crystal, space group, system, theory, remark, result, expt.
CdSnZn2Te4, No. 82, -, DFT-PBEsol, -, cell volume per atom 33.1 Å³/atom, -
Al6AsN5, P31m, -, AFQMC, -, cohesive energy Ec 5.357 eV atom⁻¹, -
InGeSb, No. 186, -, rSCAN, -, formation energy from the elements 0.10 eV atom⁻¹, -
Cd5Se4Te, No. 12, -, DFT-HSE06, -, calculated electronic band gap 0.00 eV, "CdSe0.8Te0.2 (alloy, P63mc): band gap = 1.56 eV (film, optical absorption)"
Co2PtAl3, No. 123, -, vdW-DF3-opt2, -, cell volume per atom 12.5 Å³/atom, -
inverse perovskite Sr3SnO, -, -, SevenNet-l3i5 (machine-learned potential), -, softest optical mode frequency at q = 0 (negative if unstable) 67.07 cm^-1, -
Rb2MgCdF6, No. 225, -, DFT-r2SCAN, -, lattice parameter a 8.448 Å; ρ_calc 4.645 g/cm³; average distance from each atom to its closest neighbor 2.219 Å; shortest F–neighbor distance in the first coordination shell 1.998 Å; maximum first-shell bond length around fluorine 2.226 Å, -
Au2AgGa, I4/mmm, on the lattice of Pt2AgGa, HSE03+SOC, doubtful, mean Fermi speed 14.12 10⁵ m/s, -
MgBeZn4Se2Te4, Cm, -, PET-OMAD-S+D3(BJ) (machine-learned potential), -, cell volume per atom 24.7 Å³/atom, -
HfGa3, Fmmm, -, r2SCAN+SOC, -, cell volume per atom 16.8 Å³/atom, HfGa3 (I4/mmm): volume = 17.01 Å³/atom (diffraction)
GeSi6C, No. 160, +0.8% strain applied along the [1-100] axis, PET-OMat-S (machine-learned potential), without LO-TO splitting, top zone-centre optical mode 730 cm^-1, -
Ca2CrSbO6, No. 12, -, DFT-PBEsol, -, cell volume per atom 11.4 Å³/atom, -
Pb3SnS4, No. 12, (001) plane strained biaxially by -0.75%, DFT-r2SCAN, -, maximum first-shell bond length around lead 3.011 Å; strain perpendicular to the (001) plane 0.549 %, -
WRh4, No. 87, -, PET-OMat-S (machine-learned potential), -, formation energy from the elements -0.15 eV atom⁻¹, -
La3AgN3, No. 123, -, DFT-PBEsol, -, density of states N(E) averaged over approximately EF ± 0.2 eV 0.303 states/eV per atom; arithmetic mean of the Voigt and Reuss shear moduli 62.95 GPa; isotropic Young's modulus in the Voigt–Reuss–Hill (VRH) scheme 160.8 GPa; elastic constant C11 195.0 GPa; elastic constant C12 88.64 GPa; elastic constant C13 64.89 GPa, -
V2MnFe, Fm-3m, -, WC, doubtful, net magnetic moment μ 0.22 μ_B/atom, -
Sn2Si7C, No. 160, (0001) plane strained biaxially by +0.75%, DFT (LDA), -, density of states N(E) averaged over approximately EF ± 0.2 eV 0.110 states/eV per atom; ΔE vs. the undeformed cell 1.268 meV per atom; mean in-plane stress (negative in compression) 1.414 GPa, -
Sn4CdPbS2Te4, No. 8, -, DFT-HSE06, -, calculated electronic band gap 0.50 eV, -
Cd3Te2Se, No. 8, -, PET-OMat-S (machine-learned potential), -, cell volume per atom 34.1 Å³/atom, -
InAu2Sb, Pmmm, -, SevenNet-l3i5 (machine-learned potential), -, cell volume per atom 24.0 Å³/atom, -
Ga7PSb6, No. 119, in the unit cell of Al7PSb6, HSEsol, -, calculated minimum vertical band gap 0.592 eV, -
Sc4GaC2Sb, No. 187, -, MACE-MPA-0 (machine-learned potential), -, arithmetic mean of the Voigt and Reuss shear moduli 53.63 GPa; isotropic Young's modulus in the Voigt–Reuss–Hill (VRH) scheme 132.7 GPa; elastic constant C11 173.4 GPa; elastic constant C12 62.45 GPa; elastic constant C13 38.23 GPa; elastic constant C33 142.5 GPa, -
CuAgSe4O10, No. 2, -, rVV10, -, cell volume per atom 14.9 Å³/atom, -
PbZn3Se3Te, No. 156, -, BEEF-vdW, -, calculated electronic band gap 0.81 eV, -
YAgSe2, P3m1, -, DFT-r2SCAN, doubtful, me* 0.86 m_e, -
Si7C, No. 38, (010) plane strained biaxially by -1%, DFT-PBEsol, -, density of states N(E) averaged over approximately EF ± 0.2 eV 0.124 states/eV per atom; ΔE vs. the undeformed cell 2.048 meV per atom; mean in-plane stress (negative in compression) -1.903 GPa, -
In3GaPAs3, Amm2, -, DFT-r2SCAN, without LO-TO splitting, top zone-centre optical mode 299 cm^-1, -
Mo2N (dimolybdenum nitride), No. 141, -, DFT-HSE06, without LO-TO splitting, top zone-centre optical mode 661 cm^-1, -
SrPd4Ag, No. 216, -, PET-OMAD-S (machine-learned potential), -, cell volume per atom 17.8 Å³/atom, -
CaZr2Ir2, I4/mmm, -, rev-vdW-DF2, without LO-TO splitting, top zone-centre optical mode 237 cm^-1, -
Ca2PdCuP2, P-6m2, -, DFT-r2SCAN, -, "bulk resistivity × MFP, c direction 30860 10⁻¹⁶ Ω m²", -
Sr2CN2Cl2, No. 12, -, PET-OMAD-S (machine-learned potential), -, mean phonon thermal conductivity κph at a temperature of 300 K 3.878 W m⁻¹ K⁻¹; isotropic average of the lattice thermal conductivity tensor at 300 K in the absence of isotopic disorder 3.910 W m⁻¹ K⁻¹, -